SrGa4Al3 in P4/mmm / r²SCAN / color coordinate L*: 86 / a*: 1 / CIELAB b*: 1 / CIELAB chroma C*: 1
Cu2HgSnSe4 in No. 31 / r2SCAN+rVV10 / stiffness coefficient c11: 92.0 GPa / stiffness coefficient c12: 52.4 GPa / stiffness coefficient c13: 41.4 GPa / stiffness coefficient c22: 90.9 GPa / stiffness coefficient c23: 39.8 GPa / stiffness coefficient c33: 114 GPa
KNaCuP2O7 in No. 14 / r2SCAN+U / P–O nearest-neighbor distance: 1.49 Å / Cu–O nearest-neighbor distance: 1.94 Å / Na–O nearest-neighbor distance: 2.27 Å / K–O nearest-neighbor distance: 2.70 Å
BaAgSe2 in No. 129 / r2SCAN+rVV10 / interband imaginary permittivity ε″ at 3 eV: 2.5 / interband imaginary permittivity ε″ at 5 eV: 6.7
C18H13ClN2O in No. 2 / r2SCAN+rVV10 / E_hull: 294 meV atom⁻¹ / energy of cohesion: 5.22 eV/atom / D_calc: 1.45 g/cc
Ba3Mg2Au4Zn2 in No. 164 / r²SCAN / average QTAIM atomic volume of Ba: 28.4 Å³ / average QTAIM atomic volume of Mg: 9.3 Å³ / average QTAIM atomic volume of Au: 40.3 Å³ / average QTAIM atomic volume of Zn: 21.7 Å³
Mg2TcGa3 in No. 166 / r²SCAN / Vzz at the Mg nucleus: 0.58 ×10²¹ V/m² / EFG asymmetry parameter η at the Mg site: 0.00 / Mg NQCC (absolute value): 2.79 MHz / highest Mg NQR frequency: 0.836 MHz / Vzz at the Tc nucleus: -2.19 ×10²¹ V/m² / EFG asymmetry parameter η at the Tc site: 0.00
BaLaPd2Zn2 in P-3m1 / r²SCAN / Vzz at the Ba nucleus: -7.86 ×10²¹ V/m² / EFG asymmetry parameter η at the Ba site: 0.00 / Ba NQCC (absolute value): 44.8 MHz / highest Ba NQR frequency: 22.4 MHz / Vzz at the La nucleus: 3.11 ×10²¹ V/m² / EFG asymmetry parameter η at the La site: 0.00
V4Si4O13 in P-1 / r2SCAN+U / effective mass of electrons: 47.00 mₑ
Ca3ScAg4 in No. 123 / r²SCAN / Sc–Ag nearest-neighbor distance: 2.95 Å / Ca–Ag nearest-neighbor distance: 3.16 Å
YSc6Zr in P-6m2 / r²SCAN / normalized volume derivative of the magnetic moment, (V/M)(dM/dV): 0.84 / bulk modulus: 57.1 GPa
LaCuZnGe2 in No. 119 / r²SCAN / occupation n_5d per La atom: 2.3 / occupied La 5d band center relative to the Fermi level: -3.20 eV / occupation n_4f per La atom: 0.2 / occupied La 4f band center relative to the Fermi level: -1.93 eV / occupation n_3d per Cu atom: 9.7 / occupied Cu 3d band center relative to the Fermi level: -3.68 eV
Hf2TlC in No. 194 / r²SCAN / g(EF): 0.23 per eV per atom
Zn4Ga2Al in No. 166 / r²SCAN / interband imaginary permittivity ε″ at 3 eV: 6.7 / interband imaginary permittivity ε″ at 5 eV: 1.4
C9H13N5S2 in No. 2 / r2SCAN+rVV10 / first-order pressure coefficient of the electronic gap: -68.5 meV/GPa / theoretical derivative of the band gap with respect to ln V: 0.87 eV / theoretical aV (lowest direct gap): 0.64 eV / bulk modulus: 12.8 GPa
CsRbEu2Bi2 in No. 99 / HSE / theoretical direct band gap: 1.33 eV
Fr2PtSe2 in Immm / r2SCAN+rVV10 / ΔHf: -1.0 eV/atom
CuMnTeS in No. 160 / r²SCAN / average volume per atom: 23 A^3/atom
Mg3Hf2Ni2 in Cmmm / r²SCAN / smallest nickel–nickel separation d_min: 2.52 Å / Mg–Ni nearest-neighbor distance: 2.60 Å / Hf–Ni nearest-neighbor distance: 2.63 Å / smallest magnesium–magnesium separation d_min: 3.08 Å
BiTiS2 in No. 13 / r²SCAN / average QTAIM atomic volume of Bi: 30.6 Å³ / average QTAIM atomic volume of Ti: 9.2 Å³ / average QTAIM atomic volume of S: 24.2 Å³
NaLiIrF6 in No. 163 / r²SCAN / me* (DOS): 6.6 mₑ / conduction band effective density of states Nc at 300 K: 4.3e+20 cm⁻³ / energy of the next same-spin conduction band above the lowest conduction band: 0.00 eV / absolute energy difference between the majority- and minority-spin conduction band edges: 2.79 eV / effective mass (holes): 30 mₑ / valence-band density-of-states effective mass: 18 mₑ
ScCo3C in No. 221 / r²SCAN / μ_Sc: -0.28 Bohr magnetons / μ_Co: 1.24 Bohr magnetons / μ_C: 0.05 Bohr magnetons
CuAu in Imma / r²SCAN / 3d-projected local density of states at the Fermi level per eV per copper atom: 0.094 / 5d-projected local density of states at the Fermi level per eV per gold atom: 0.078
Ta2Nb2Mo3 in No. 166 / r²SCAN / small-sphere absorption in water over the 400–700 nm range: 11 μm²/μm³ / small-sphere absorption in water over the 700–1350 nm range: 4.0 μm²/μm³
CaNi2Al3 in No. 191 / r²SCAN / interband imaginary permittivity ε″ at 0.5 eV: 119 / interband imaginary permittivity ε″ at 0.75 eV: 66 / interband imaginary permittivity ε″ at 1 eV: 37 / interband imaginary permittivity ε″ at 1.25 eV: 23 / interband imaginary permittivity ε″ at 1.5 eV: 15 / interband imaginary permittivity ε″ at 2 eV: 9.3
TbCuW2O8 in No. 2 / r²SCAN / effective mass of holes in a direction inclined at 5° to [110]: 8.2 mₑ / hole effective mass at 14° from the normal to the ab plane: 23 mₑ / effective mass of holes in a direction inclined at 14° to [1−10]: 32 mₑ
C8H12Cl4FeN6 in No. 2 / r2SCAN+rVV10 / average volume per atom: 10 A^3/atom; vs measured: volume = 10.74 Å³/atom (150 K, diffraction)
CeCu2Sn2 in P4/nmm / r²SCAN / net magnetization: 0.0 μB/atom
Mg2Ni2In in C2/c / r²SCAN / λ at the reflectance dip: 480 nm / R at the reflectance dip: 54 %
Ca2YWO6 in No. 12 / r2SCAN+U / net magnetization: 0.0 μB/atom
Mn2Ni9Te in No. 123 / r²SCAN / average volume per atom: 12 A^3/atom
Nb5RuIr4 in No. 123 / r²SCAN / theoretical band gap with SOC: 0.00 eV